Simulation summary

Q: What does r²SCAN give for a neutral Cd monovacancy in Zn₂CdS₂Te (P3m1, no. 156) (24 atoms per supercell)?
A: The calculated largest gap near E_F is 1.260 eV and the calculated energy separation between the highest filled and lowest empty states is 0.000 eV.

Q: What does HSE give for a 2D sheet of Bi₄Sb₂SeTe₈?
A: The calculated largest gap near E_F is 1.128 eV and the calculated energy separation between the highest filled and lowest empty states is 1.128 eV.

Q: What does GW (G0W0 from r2SCAN) give for a substitutional Br impurity at the Cl site in RuRbCl₆ (R3̄m, no. 166) (site fraction 1/24)?
A: The calculated largest gap near E_F is 2.486 eV and the calculated energy separation between the highest filled and lowest empty states is 2.486 eV.

Q: What does mBJ give for a substitutional Se impurity at the Si site in orthorhombic zinc silicon nitride (site fraction 1/8)?
A: The calculated largest gap near E_F is 2.222 eV and the calculated energy separation between the highest filled and lowest empty states is 2.222 eV.

Q: What does HSE give for a substitutional S impurity at the O site (site 1 of 3) in CuB₂SnO₆ (P1̄, no. 2) (site fraction 1/18) (remark: doubtful)?
A: The calculated largest gap near E_F is 2.555 eV.

Q: What does HSE give for a substitutional Al impurity at the Ge site (site 1 of 6) in ordered Ge₀.₇₅Si₀.₂₅ (R3m, no. 160) (site fraction 1/24)?
A: The calculated largest gap near E_F is 0.804 eV and the calculated energy separation between the highest filled and lowest empty states is 0.000 eV.

Task: estimate the GGA-PBEsol result for a substitutional N impurity at the O site (next to 2 Mo) in molybdic anhydride (MoO₃) (Pnna, no. 52) (site fraction 1/24) (remark: doubtful).
Answer: calculated largest gap near E_F 0.717 eV
As measured, undoped MoO3 (α, orthorhombic) has a band gap of 3.0 eV (bulk, approximate value).

Task: estimate the HSE result for a substitutional Hf impurity at the vanadium site in copper(II) orthovanadate (Cu₃V₂O₈) (P1̄, no. 2) (site fraction 1/4).
Answer: calculated largest gap near E_F 1.856 eV, calculated energy separation between the highest filled and lowest empty states 1.856 eV and maximum local spin moment 0.786 μB
In the lab, undoped Cu3V2O8 (P-1) shows a band gap of 2.18 eV (powder, diffuse reflectance).